hybrid DFT (HSE06) run on Be2Cd3SSe4 in I-4m2, tetragonal, -1.5% isotropic strain within the (001) plane finished: calculated lowest direct band-gap energy E_dir = 1.944 eV, total energy per atom referenced to zero strain = 2.694 meV per atom, direction-averaged in-plane stress σip (positive for tension) = -1.163 GPa
DFT (r2SCAN) run on Hf3TiPt6 in Amm2, orthorhombic, +0.5% isotropic strain within the (001) plane finished: a-axis length = 4.866 Å, lattice constant b = 4.868 Å, unit-cell parameter c = 14.53 Å, density ρ = 16.92 g/cm3, mean nearest-neighbour (NN) spacing = 2.722 Å, min. Ti–1NN distance = 2.681 Å
DFT (PBEsol) run on Co3AgAl4 in P4/mmm, tetragonal, pressure: 1.5 GPa finished: density of states within about 0.2 eV of the Fermi energy = 0.489 states/eV per atom
vdW-DF-cx run on RbYIn2Br6 in R3, rhombohedral, keeping the RbYIn2Cl6 lattice finished: harmonic mean of the directional hole effective masses = 1.064 m_0
DFT (PBEsol) run on Ba2Cu2BiAs in P-6m2, at 0.5 GPa finished: density of states within about 0.4 eV of the Fermi energy = 0.244 states/eV per atom
B3PW91 run on MnC2N2S2 in C2/m, monoclinic, 120° spiral magnetic order finished: calculated bandgap = 3.73 eV [experimental value: MnC2N2S2 (C2/m): band gap 4.2 eV (powder, diffuse reflectance)]
optB88-vdW run on TaWS2Se2 in R3m (remark: doubtful: it includes the strain energy of another functional's geometry) finished: E_form = -0.95 eV atom⁻¹
DFT (PBEsol) run on MnCoP2 in P4/mmm, at 6 GPa finished: density of states within about 0.4 eV of the Fermi energy = 0.821 states/eV per atom, Hill shear modulus = 102.8 GPa, Young's modulus (Voigt–Reuss–Hill average) = 272.7 GPa, Poisson's ratio (Voigt–Reuss–Hill average) = 0.327, longitudinal wave velocity of the polycrystalline aggregate = 7.484 km s⁻¹, transverse wave speed cT in a polycrystalline solid = 3.796 km s⁻¹
hybrid DFT (HSE06) run on Ag5Sn3 in C2/m, monoclinic finished: calculated bandgap = 0.00 eV
B3LYP run on RuAsSe in P2_1, monoclinic finished: calculated bandgap = 2.15 eV
DFT (r2SCAN) run on Hf2PdO in Cmcm, orthorhombic, keeping the Hf2PdN lattice finished: mean nearest-neighbour (NN) spacing = 2.374 Å, average of the 6 shortest interatomic distances from the O site = 2.277 Å
DFT (PBEsol) run on Co2TaN3 in C2/m, monoclinic finished: calculated bandgap = 0.00 eV
DFT (r2SCAN) run on NaAlS2 in I-42d finished: calculated bandgap = 4.39 eV
SCAN0 run on InGa5P2Sb4 in P3m1, trigonal, pressure: 4 GPa (remark: doubtful) finished: calculated bandgap = 0.47 eV
WC run on Mg3Hg3Se4Te2 in P3m1, trigonal finished: volume per atom = 30.0 Å^3/atom
DFT (r2SCAN) run on ZnSiBiSb in I2_12_12_1, orthorhombic finished: Hill shear modulus = 30.06 GPa, Young's modulus (Voigt–Reuss–Hill average) = 75.49 GPa, Poisson's ratio (Voigt–Reuss–Hill average) = 0.256, longitudinal wave velocity of the polycrystalline aggregate = 3.870 km s⁻¹, transverse wave speed cT in a polycrystalline solid = 2.217 km s⁻¹, Debye temperature from elastic wave velocities = 239.2 K
DFT (r2SCAN) run on Rb3KCu2Sb2 in Pm finished: volume per atom = 35.4 Å^3/atom
DFT (r2SCAN) run on Ag2CdGeSSe3 in Cm, monoclinic finished: E_form = -0.38 eV atom⁻¹
r2SCAN+D3(BJ) run on C10H16N2O2 in P-1, triclinic (remark: without LO-TO splitting) finished: top zone-centre optical mode = 3455 cm⁻¹
PET-OMat-S (machine-learned potential) run on Ba3PdO4 in R-3c, rhombohedral finished: C44 = 23.00 GPa, Poisson's ratio (Voigt–Reuss–Hill average) = 0.426
hybrid DFT (HSE06) run on Pb5CdSe3Te3 in P3m1, trigonal finished: calculated lowest direct band-gap energy E_dir = 1.108 eV
DFT (r2SCAN) run on Sc4In3N7 in I4/mmm, tetragonal, +1% (001) biaxial strain, out-of-plane dimension fixed finished: me* = 0.36 m_0
PET-OMat-S (machine-learned potential) run on NbNi in Pmma, +2.4% uniaxial strain along [001] finished: total energy per atom referenced to zero strain = 5.792 meV per atom, applied uniaxial stress (σ > 0 for tension) = 5.167 GPa
PET-OMat-S (machine-learned potential) run on Y2NiGe3 in P6/mmm, hexagonal, -1.5% isotropic strain within the (11-20) plane finished: volume per atom = 19.4 Å^3/atom
DFT (PBEsol) run on CaCd2O3 in Cmmm finished: density of states within about 0.2 eV of the Fermi energy = 0.122 states/eV per atom
PBEsol0 run on PbMn2F6 in P-31m, trigonal, AFM, alternating (11-20) planes finished: calculated bandgap = 5.33 eV
DFT-LDA run on MgZnPI in Pmm2, orthorhombic (remark: doubtful: it includes the strain energy of another functional's geometry) finished: E_form = -0.60 eV atom⁻¹
r2SCAN+SOC run on Ca2La2Pd2CuAg in Cm, monoclinic, pressure: 0.5 GPa finished: calculated bandgap = 0.00 eV
DFT (r2SCAN) run on Tl3SeO4F in I4/mcm finished: harmonic mean of the directional hole effective masses = 0.873 m_0
DFT (r2SCAN) run on CuGe2P3 in Cc finished: volume per atom = 19.1 Å^3/atom
DFT (r2SCAN) run on ZnCuSn2O6 in R3, rhombohedral finished: calculated bandgap = 0.00 eV
DFT (r2SCAN) run on HfPdSb in P-62m, hexagonal, +1% isotropic strain within the (0001) plane finished: perpendicular strain ε⊥ along the (0001) normal = -1.249 %